Simulation summary

crystal & symmetry & case & functional & remark & result & expt. \\
\hline
orthorhombic ordered Cd0.8Zn0.2S0.6Se0.4 & No. 44 & - & optB86b-vdW & - & calculated lowest direct band-gap energy E_dir 0.714 eV & - \\
monoclinic ZrSSe & No. 12 & - & rev-vdW-DF2 & - & calculated energy band gap 0.49 eV & ZrSSe (alloy, P-3m1): band gap = 1.32 eV (optical absorption) \\
rhombohedral ordered ZnS0.5Se0.5 & No. 160 & neutral Zn vacancy defect (Vac_Zn) (next to 3 S and 1 Se), simulation box of 28 atoms & PBE+D3(BJ) & doubtful & net spin magnetisation per cell 0.323 μ_B; maximum site-projected spin moment 0.079 μ_B & - \\
zinc-blende CdO (1 1 0) surface & - & 10.8 Å slab & PBEsol & - & electron affinity χ 5.36 eV & - \\
KNa2Cl3 & Immm & (010) surface, 11.8 Å film & r²SCAN+D3(BJ) & - & electron affinity χ 0.91 eV & - \\
orthorhombic ordered Ta0.5Nb0.5N & No. 44 & - & PET-MAD-S 1.6 (machine-learned potential) & - & cell volume per atom 10.8 Å3/atom & - \\
tetragonal Ga2AsN & No. 115 & - & r2SCAN & - & density 5.767 g cm⁻³; ⟨dNN⟩ 2.137 angstrom; mean interatomic distance between nitrogen and its 4 nearest neighbouring atoms 2.062 angstrom; mean interatomic distance between arsenic and its 4 nearest neighbouring atoms 2.363 angstrom & - \\
orthorhombic SrPbGeO4 & No. 19 & N on the O site (N_O) (site 1 of 4), 1/16 substitution & PBE+D3 & - & calculated largest gap near EF 1.979 eV; calculated HOMO-LUMO gap 0.304 eV & - \\
tetragonal CeLaSb2Te2 & No. 99 & neutral Te vacancy defect (Vac_Te) (next to 4 Ce and 1 La), simulation box of 24 atoms & PBEsol & doubtful & D(E) averaged from about 0.4 eV below to about 0.4 eV above EF 1.132 states/eV per atom; spin polarization near the Fermi level 66.88 %; net spin magnetisation per cell 3.111 μ_B & - \\
hexagonal Pd2BiSb (11-20) surface & No. 187 & 6.3 Å slab & PW91 & doubtful: it includes the strain energy of another functional's geometry & specific surface energy 0.71 J m⁻² & - \\
tetragonal GaBSb2 & No. 115 & - & r2SCAN & - & lattice parameter a 3.998 angstrom; lattice parameter c 5.808 angstrom & - \\
orthorhombic Ag3Cu3In2 & No. 25 & - & optB88-vdW & - & D(E) averaged from about 0.4 eV below to about 0.4 eV above EF 0.314 states/eV per atom & - \\
orthorhombic TaWSi4 (0 1 0) surface & No. 65 & 12.0 Å slab & PBEsol & - & D(E) averaged from about 0.2 eV below to about 0.2 eV above EF 0.415 states/eV per atom & - \\
Mo & Im-3m & (110) surface, 6.6 Å film & r²SCAN+D3(BJ)-ATM & - & calculated energy band gap 0.00 eV & bulk Mo (Im-3m): band gap = 0 eV (a metal, no gap) \\
hexagonal NbSSe & No. 186 & atomically thin sheet, 3 layers thick & PBE+D3(BJ) & - & energy of cleavage 0.56 J m⁻² & - \\
hexagonal LiAg (10-10) surface & No. 194 & 10.2 Å slab & PW91 & - & work function 3.15 eV & - \\